First-principles data

| Crystal | Symmetry | System | Functional | Volume per atom [Å3/atom] | observed |
|---|---|---|---|---|---|
| HfZrS4 | P-3m1 | 1/1 SL | PET-OMat-S+D3(BJ) (machine-learned potential) | 21.7 | - |
| CdZnS2 | P-4m2 | - | revPBE | 23.5 | - |
| TaVNb2C2N2 | Pm | 1/1 SL | LAK | 10.9 | - |
| Na2MgGeO4 | C2/m | - | SevenNet-0 (machine-learned potential) | 10.7 | - |
| SrCaN | P2/c | 2/2 SL | PET-OMat-S (machine-learned potential) | 28.6 | - |
| In2PSb | P-4m2 | - | DFT (PBE) | 31.3 | - |
| In2GaSb3 | I-4m2 | - | DFT-LDA | 31.3 | - |
| LiCuTa2O6 | R32 | 1/1 SL | SevenNet-0+D3(BJ) (machine-learned potential) | 10.9 | - |
| W2HfTiO8 | Pmma | 2/2 SL | PET-OMAD-S (machine-learned potential) | 11.3 | - |
| AlAg | P4/mmm | 1/1 SL | DFT (PBE) | 17.0 | AlAg (R-3m): volume = 17.18 Å³/atom (diffraction) |
| Cu | - | - | PET-OMat-S (machine-learned potential) | 11.8 | volume = 11.58 Å³/atom (diffraction) |
| LiBiSn2O6 | R3 | - | MACE-MPA-0 (machine-learned potential) | 13.0 | - |
| Ti2PdZn | P4/mmm | - | DFT (PBEsol) | 15.1 | - |
| Au2Pd2In3Sn | Pmm2 | - | PET-OMAD-S (machine-learned potential) | 19.2 | - |
| Ta2MoCo | Fm-3m | - | EAM (force field) | 15.8 | - |
| Ni3Sn2BiSb | Pm | 2 + 2 superlattice | PET-OMat-S (machine-learned potential) | 19.1 | - |
| TaNb3C2N2 | Pmm2 | 2 + 2 superlattice | MACE-MPA-0 (machine-learned potential) | 11.1 | - |
| In2Al2SbAs2P | Pmm2 | 3/3 SL | SevenNet-0 (machine-learned potential) | 27.1 | - |
| LiCuClBr | Pm | 2/2 SL | DFT-LDA | 20.4 | - |
| LaTeCl | Pnma | - | DFT (PBE) | 28.7 | - |
| W4GeSi7 | Imm2 | - | r2SCAN meta-GGA | 13.6 | - |
| BaSrMg4Bi4 | P-3m1 | 1 + 1 superlattice | DFT (PBE) | 33.8 | - |
| Mo2NiAg | Pmm2 | - | MACE-MPA-0 (machine-learned potential) | 15.0 | - |
| cubic perovskite MgRbF3 | Pm-3m | - | DFT (PBE) | 14.0 | - |
| FeCoPt4Ni2 | Pmmm | 2/2 SL | PET-OMat-S (machine-learned potential) | 13.2 | - |
| ZnPbHg2S2Te2 | P3m1 | 2/2 SL | r2SCAN meta-GGA | 30.7 | - |
| HfTiO4 | P-4m2 | - | DFT (PBEsol) | 10.2 | - |
| AlInB2Sb4 | P-4m2 | 1/1 SL | DFT (PBE) | 25.2 | - |
| SiGe | Pmma | 4/4 SL | DFT (PBE) | 22.1 | - |
| Co3Ag | P63/mmc | - | PET-OMat-S (machine-learned potential) | 12.7 | - |
| AlGaAs2 | P3m1 | 1/1 SL | GFN1-xTB (tight binding) | 22.8 | - |
| infinite-layer CaFeO2 | P4/mmm | - | PET-OMat-S (machine-learned potential) | 12.8 | volume = 12.69 Å³/atom (diffraction) |